cubic ordered Sr0.75Ca0.25O (space group #221) (-1% uniaxial strain along [001]) was studied in mBEEF, where its theoretical minimum vertical band gap equals 3.999 eV.
LaY3Pd4O10 (space group Pm) (-2.4% biaxial strain in the (001) plane) was studied in PBEsol, where its strain energy per atom equals 11.95 meV atom⁻¹ and its average in-plane stress (σ_xx + σ_yy)/2 (tensile > 0) equals -6.509 GPa.
Within Stillinger-Weber (force field), orthorhombic CdZn3Te2S2 (space group #38) is found to have an atomic volume of 25.3 Å³/atom.
Al2PSb (space group Cm) was studied in r2SCAN+D3(BJ), where its atomic volume equals 24.3 Å³/atom.
Within PBEsol, Mg2ZnIn (space group Cmmm) is found to have a lowest zone-center optical phonon frequency (negative if imaginary) of 41.92 1/cm.
In experiments on unstrained ScAlCO (R-3m), the volume is 11.55 Å³/atom (293 K, diffraction). Within r2SCAN, ScAlCO (space group P63mc) (+0.8% uniaxial strain along [1-100]) is found to have an atomic volume of 11.7 Å³/atom.
tetragonal CsHg4P2As (space group #123) was studied in r2SCAN (remark: without LO-TO splitting), where its top zone-centre optical mode equals 198 1/cm.
orthorhombic LaPt2Zn2 (space group #69) was studied in AM05, where its density of states within about 0.4 eV of the Fermi energy equals 0.472 states/eV per atom.
CaPt3ZnAl (space group P2/m) was studied in PBEsol, where its elastic Debye temperature θ_D equals 282.3 K.
Within OFR2, tetragonal Fe2Co (space group #139) is found to have a theoretical bandgap energy of 0.00 eV.
Within r2SCAN+D3(BJ), MgTe (space group R-3m) is found to have a lowest zone-center optical phonon frequency (negative if imaginary) of 63.85 1/cm.
Within r2SCAN0, monoclinic InAlSe3 (space group #12) is found to have a theoretical bandgap energy of 2.58 eV.
tetragonal CuAgCoBr4 (space group #82) was studied in BEEF-vdW, where its net spin moment equals 0.43 μB per atom.
Within HSEsol, trigonal Pd3TeS3Se2 (space group #156) is found to have a density of states within about 0.2 eV of the Fermi energy of 0.267 states/eV per atom.
Within PBEsol, orthorhombic ZrRhPdCu (space group #47) is found to have a density of states within about 0.2 eV of the Fermi energy of 0.204 states/eV per atom and an average band velocity magnitude at E_F of 4.056 10⁵ m/s.
Within PET-OMat-S (machine-learned potential), MnGaSi (space group I4/mmm) is found to have a ΔH_f of -0.26 eV per atom.
Within r2SCAN, tetragonal Pb2CdSnTe4 (space group #99) (-1.6% biaxial strain in the (110) plane) is found to have a lattice parameter a of 4.505 angstrom, a unit-cell parameter c of 12.50 angstrom, a mass per unit volume of 7.566 g/cm³, an average nearest-neighbor distance ⟨d_NN⟩ of 3.047 angstrom, a smallest first-neighbour distance of lead of 3.138 angstrom and a longest center-to-vertex distance in the Pb coordination polyhedron of 3.303 angstrom.
Within PBEsol, tetragonal Fe5Ni (space group #123) (-1.5% uniaxial strain along [001]) (remark: not the ground state) is found to have a net spin moment of 2.02 μB per atom.
In experiments on NaCl (Fm-3m), the band gap is 8.6 eV (298 K). NaCl was studied in M05, where its theoretical bandgap energy equals 7.76 eV.
thortveitite-type Cr2P2O7 was studied in mTASK (remark: not the ground state), where its net spin moment equals 0.73 μB per atom.
Within SG4, rhombohedral Y6SbO12 (space group #148) is found to have a density of states within about 0.4 eV of the Fermi energy of 0.551 states/eV per atom.
Within r2SCAN, orthorhombic CaYIr2Ga (space group #44) (+3% shear strain between [001] and [100]) is found to have a theoretical bandgap energy of 0.00 eV.
trigonal Pt3S2Se4 (space group #156) was studied in HSE06, where its theoretical minimum vertical band gap equals 1.054 eV.
Measurements on BaS (phase not stated) find a smallest direct gap of 3.94 eV (2 K, at X). Within GW (G0W0@HSE06), hexagonal BaS (space group #194) is found to have a theoretical minimum vertical band gap of 3.882 eV.
Within r2SCAN, Hg3In3As2PSe3 (space group Cm) is found to have a mass per unit volume of 6.634 g/cm³, an average nearest-neighbor distance ⟨d_NN⟩ of 2.570 angstrom, a lattice parameter a of 7.455 angstrom, a b of 12.91 angstrom, a unit-cell parameter c of 7.516 angstrom and a ∠(a, c) of the conventional cell of 109.3 degrees.
trigonal Mo4S3SeTe4 (space group #156) was studied in rVV10 (remark: without LO-TO splitting), where its top zone-centre optical mode equals 345 1/cm.
Measurements on HgTe (zinc blende, F-43m) find a highest zone-centre phonon of 116 cm⁻¹ (film, 1.5 K, resonant Raman scattering). Within r2SCAN, HgTe (space group F-43m) (-1.5% uniaxial strain along [110]) (remark: without LO-TO splitting) is found to have a top zone-centre optical mode of 103 1/cm.
tetragonal ordered Mo0.25W0.75O3 (space group #75) was studied in HSE06, where its atomic volume equals 13.7 Å³/atom.
dolomite CaMgC2O6 (+1.5% uniaxial strain along [0001], other dimensions held) was studied in r2SCAN, where its strain energy per atom equals 0.563 meV atom⁻¹ and its axial stress under uniaxial loading (tensile positive) equals 1.712 GPa.
Within MACE-MPA-0 (machine-learned potential), tetragonal Ba2TaSnO6 (space group #123) (+1.5% uniaxial strain along [110], other dimensions held) is found to have a lowest zone-center optical phonon frequency (negative if imaginary) of -106.0 1/cm.
Within PET-OMat-S (machine-learned potential), tetragonal Ba2MnZn2Sb2O2 (space group #139) is found to have a B_0 of 51 GPa.
Within SevenNet-l3i5+D3(BJ) (machine-learned potential), tetragonal Ag2CdSiSe4 (space group #121) is found to have a ΔH_f of -0.31 eV per atom.